DFT (r2SCAN) gives Y$_3$AuAl$_3$Si$_2$ (space group P$\bar{6}$2m) a volume per atom of 19.8 Å3/atom.
DFT (r2SCAN) gives BaSrCd$_2$Hg$_2$ (space group Imm2) a volume per atom of 28.9 Å3/atom.
mBEEF gives CaMg2Au3 (space group P4/mmm) a volume per atom of 19.2 Å3/atom.
DFT (r2SCAN) gives WO$_3$ (space group Cc) a volume per atom of 13.6 Å3/atom. Measurements on WO3 (P21/c) find a volume of 13.24 Å³/atom (diffraction).
DFT (r2SCAN) gives Zr$_4$Ti$_2$Ni$_9$ (space group Cm) a volume per atom of 14.1 Å3/atom.
DFT (PBEsol) predicts that Mg$_4$Hf$_3$ZrRh$_4$Ga$_4$ (space group P$\bar{4}$3m) has a volume per atom of 16.5 Å3/atom.
PET-OMat-S (machine-learned potential) predicts that LaYBi$_2$ (space group R$\bar{3}$m) has a volume per atom of 34.4 Å3/atom.
DFT (PBEsol) predicts that Ni$_3$AuSn$_2$Bi (space group P1) has a volume per atom of 17.6 Å3/atom.
hybrid DFT (HSE06) gives trirutile-type MgBi$_2$O$_6$ a volume per atom of 12.6 Å3/atom.
DFT (r2SCAN) predicts that In$_3$GaAs$_4$ (space group Amm2) has a volume per atom of 28.5 Å3/atom.
DFT (r2SCAN) predicts that CsRb$_3$Li$_2$Sb$_2$ (space group Pm) has a volume per atom of 40.7 Å3/atom.
DFT (PBEsol) predicts that BaSrGa$_6$In$_2$ (space group P4mm) has a volume per atom of 23.4 Å3/atom.
DFT (r2SCAN) gives Cs$_6$TaNbPo$_8$ (space group P$\bar{4}$3m) a volume per atom of 51.7 Å3/atom.
PET-MAD-S 1.6 (machine-learned potential) gives Sc$_4$Ge$_2$N (space group I4/mmm) a volume per atom of 18.2 Å3/atom.
vdW-DF3-opt1 gives HfZrSe$_{10}$ (space group Amm2) a volume per atom of 25.7 Å3/atom.
r2SCAN+rVV10 gives ZrSnTe4 (space group Cmc21) a volume per atom of 32.1 Å3/atom.
PET-OMAD-S (machine-learned potential) predicts that Ag (space group Im-3m) has a volume per atom of 16.7 Å3/atom. In experiments on Ag (Fm-3m), the volume is 17.06 Å³/atom (diffraction).
DFT (r2SCAN) predicts that α-cristobalite GeO2 (space group P41212) has a volume per atom of 14.7 Å3/atom. When GeO2 (P42/mnm) is measured, the volume is 9.22 Å³/atom (diffraction).
DFT (r2SCAN) predicts that LaB2C2 (space group P4/mbm) has a volume per atom of 11.6 Å3/atom. Measurements on it find a volume of 11.55 Å³/atom (diffraction).
AM05 gives TaTiNi$_{10}$ (space group C2/m) a volume per atom of 11.1 Å3/atom.
PET-OMat-S (machine-learned potential) predicts that Ti2NbCo (space group Cmmm) has a volume per atom of 15.4 Å3/atom.
PET-OMat-S (machine-learned potential) gives Zr$_6$FeAs$_2$ (space group P$\bar{6}$2m) a volume per atom of 19.4 Å3/atom.
MACE-MPA-0 (machine-learned potential) predicts that CrCo$_5$ (space group C2/m) has a volume per atom of 10.8 Å3/atom.
MACE-MPA-0 (machine-learned potential) gives Al$_4$CO$_4$ (space group Cmc2$_1$) a volume per atom of 12.6 Å3/atom. Experimentally, it has a volume of 12.46 Å³/atom (diffraction).
SevenNet-l3i5 (machine-learned potential) predicts that Cr3Pd (space group Pm-3n) has a volume per atom of 12.8 Å3/atom.
DFT (r2SCAN) predicts that K$_2$AgVCl$_6$ (space group P$\bar{3}$m1) has a volume per atom of 27.5 Å3/atom.
PET-OMat-S (machine-learned potential) predicts that CoPt$_7$ (space group Fm$\bar{3}$m) has a volume per atom of 15.2 Å3/atom.
BEEF-vdW gives GaMgBi$_2$ (space group P4/mmm) a volume per atom of 27.7 Å3/atom.
DFT (PBEsol) gives Au$_3$In$_2$Sb (space group Cmcm) a volume per atom of 22.3 Å3/atom.
MACE-MPA-0 (machine-learned potential) predicts that KMnSb (space group P4/nmm) (remark: not the ground state) has a volume per atom of 30.4 Å3/atom. Experiment gives it a volume of 29.00 Å³/atom (diffraction).
DFT (PBEsol) gives Ca$_8$Ga$_2$Si (space group C2/m) a volume per atom of 29.2 Å3/atom.
MEAM (force field) predicts that Co$_5$Pd (space group P4/mmm) has a volume per atom of 11.7 Å3/atom.